First-principles data

Within RPBE, MgZnNI (R3m, rhombohedral) (remark: doubtful: it includes the strain energy of another functional's geometry) is found to have an energy of formation of -0.12 eV/atom.
Within PBEsol, TiMoC2 (Pmm2, orthorhombic) is found to have an energy of formation of -0.15 eV/atom.
Na5Ni9O16 (P2/m, monoclinic) was studied in PBE+U, where its energy of formation equals -1.22 eV/atom.
Within PBEsol, Sr3SnTi2O9 (P4/mmm, tetragonal) is found to have an energy of formation of -2.88 eV/atom.
InB3P2Sb2 (R3m) was studied in r²SCAN, where its energy of formation equals 0.15 eV/atom.
ordered Ga0.75Al0.25Sb (Cc, monoclinic) was studied in revPBE (remark: doubtful: it includes the strain energy of another functional's geometry), where its energy of formation equals -0.16 eV/atom.
GeSn2C3 (C2/m, monoclinic) was studied in SCAN (remark: doubtful: it includes the strain energy of another functional's geometry), where its energy of formation equals 0.96 eV/atom.
Within MACE-MPA-0 (machine-learned potential), AgZn2OH3 (P4/mmm, tetragonal) is found to have an energy of formation of -0.03 eV/atom.
In2GaAlP4 (Pmm2, orthorhombic) was studied in MACE-MPA-0 (machine-learned potential), where its energy of formation equals -0.37 eV/atom.
Within r²SCAN+rVV10, RuCo2PtSi8 (Pmmm, orthorhombic) is found to have an energy of formation of -0.40 eV/atom.
Mg6TeSeO12 (R-3, rhombohedral) was studied in PBE (remark: doubtful: it includes the strain energy of another functional's geometry), where its energy of formation equals -2.00 eV/atom.
Within MACE-MPA-0 (machine-learned potential), Ti3Nb3C2N4 (P3m1, trigonal) is found to have an energy of formation of -1.17 eV/atom.
Within PBEsol, CdCuSSe (Pmm2, orthorhombic) is found to have an energy of formation of -0.31 eV/atom.
Within MACE-MPA-0 (machine-learned potential), MgSn2O4 (Imma, orthorhombic) is found to have an energy of formation of -1.90 eV/atom.
Rb2CuSbCl6 (P-3m1, trigonal) was studied in PBEsol, where its energy of formation equals -1.26 eV/atom.
As measured, ZrTiO4 (alloy, Pbcn) has a formation enthalpy of -2024 kJ/mol (298.15 K, oxide-melt solution calorimetry). Within PBE, ZrTiO4 (P21/m) (remark: doubtful: it includes the strain energy of another functional's geometry) is found to have an energy of formation of -3.21 eV/atom.
Within LDA, Sc3InGa2N6 (C2) is found to have an energy of formation of -1.26 eV/atom.
MnWSi2 (Amm2, orthorhombic) was studied in revPBE (remark: doubtful: it includes the strain energy of another functional's geometry), where its energy of formation equals -0.04 eV/atom.
Within PBE, Pb2ZrTiO6 (Pmm2, orthorhombic) (remark: doubtful: it includes the strain energy of another functional's geometry) is found to have an energy of formation of -2.37 eV/atom.
GeGaSbTe4 (R3m, rhombohedral) was studied in r²SCAN (remark: doubtful: it includes the strain energy of another functional's geometry), where its energy of formation equals 0.00 eV/atom.
Ge5Sn3 (Pmm2) was studied in PBEsol, where its energy of formation equals 0.04 eV/atom.
Within MACE-MPA-0 (machine-learned potential), Co4HfTiGe4 (Cmmm, orthorhombic) is found to have an energy of formation of -0.37 eV/atom.
Cr3TlB4 (Pmmm, orthorhombic) was studied in r²SCAN (remark: doubtful), where its energy of formation equals -0.03 eV/atom.
Hf2ZrGeO8 (Cmmm, orthorhombic) was studied in r²SCAN+rVV10 (remark: doubtful: it includes the strain energy of another functional's geometry), where its energy of formation equals -3.35 eV/atom.
Within MACE-MPA-0 (machine-learned potential), La2LuAl3O9 (P-3m1, trigonal) is found to have an energy of formation of -3.40 eV/atom.
GaB3N2P2 (Imm2) was studied in PET-OMat-S+D3(BJ) (machine-learned potential), where its energy of formation equals -0.06 eV/atom.
Cd3Sn5Se8 (Fmm2, orthorhombic) was studied in rev-vdW-DF2, where its energy of formation equals -0.27 eV/atom.
Within PBEsol, Mo3Mn3IrPd (Pm, monoclinic) (remark: doubtful: it includes the strain energy of another functional's geometry) is found to have an energy of formation of 0.01 eV/atom.
SiZrN2 (P4/mmm, tetragonal) was studied in PET-OMAD-S (machine-learned potential), where its energy of formation equals -0.77 eV/atom.
Within SevenNet-0 (machine-learned potential), HfW2CrN2 (P4mm, tetragonal) is found to have an energy of formation of -0.70 eV/atom.
Hf2Ti3B2C3 (Cm, monoclinic) was studied in PET-OMat-S (machine-learned potential), where its energy of formation equals -0.65 eV/atom.
Within PBEsol, CaSnTi2O6 (Pmm2, orthorhombic) is found to have an energy of formation of -2.82 eV/atom.